How well do first-principles methods describe TiSn2O4 (P42/mbc)?

Band gap. Calculations give 1.10 eV with vdW-DF2, 1.57 eV with TASK, 1.96 eV with hybrid DFT (HSE06), 2.69 eV with PBE0, 2.86 eV with r2SCAN0, 1.18 eV with r2SCAN+rVV10, 1.04 eV with DFT-PBEsol, 2.47 eV with GW (G0W0 from r2SCAN), 2.61 eV with evGW0, 2.41 eV with G0W0 from r2SCAN, by G0W0, as the ionisation rates use it, 1.23 eV with DFT (r2SCAN), 2.25 eV with DD-RSH-CAM, 1.26 eV with mBEEF and 1.09 eV with BLYP. In the lab it is 1.5 eV (powder, surface photovoltage spectroscopy).

Lattice constant c. Calculations give 5.914 Å with DFT-PBEsol, 5.924 Å with DFT (r2SCAN) and 5.913 Å with hybrid DFT (HSE06). Measurements give 5.923 Å (X-ray diffraction).

Lattice constant a. Calculations give 8.536 Å with DFT (r2SCAN), 8.474 Å with DFT-PBEsol and 8.539 Å with hybrid DFT (HSE06). In the lab it is 8.492 Å (X-ray diffraction).